Calculated properties

formula, symmetry, case, expt., functional, volume per atom [Å^3/atom]
Ag5Sn, "C2, monoclinic", -, -, MACE-MPA-0 (machine-learned potential), 19.0
SrAu2Al2, I4/mmm, -, -, optPBE-vdW, 22.1
Au2CdHfSe2Te2, "Fmm2, orthorhombic", -, -, MACE-MPA-0 (machine-learned potential), 31.0
Al2SiTe, "I-42d, tetragonal", -, -, DFT-r2SCAN, 26.4
In3AlAs4, "P3m1, trigonal", +1.5% biaxial strain in the (0001) plane, -, DFT-PBEsol, 27.4
Ti2Rh2BiAs, "P-4m2, tetragonal", -, -, DFT-r2SCAN, 18.4
NaAgC2N2, "R-3m, rhombohedral", -, NaAgC2N2 (C2/c): volume 17.61 Å³/atom (diffraction), DFT-r2SCAN, 17.2
Cu, -, +2% uniaxial strain along [001], unstrained Cu (Fm-3m): volume 11.81 Å³/atom (diffraction), DFT-r2SCAN, 11.5